Simulation summary

At the PBEsol level, hexagonal UAu2 [P6/mmm, No. 191] (remark: not the ground state) shows a ρ of 18.07 g/cm³, a mean distance to the closest neighbouring atom of 2.818 Å, a cell parameter a of 4.783 Å, a c of 2.931 Å and an average distance from the Au site to its 11 nearest neighbors of 2.991 Å. Experiment gives UAu2 (P6/mmm) a = 4.756, c = 3.11 Å (diffraction).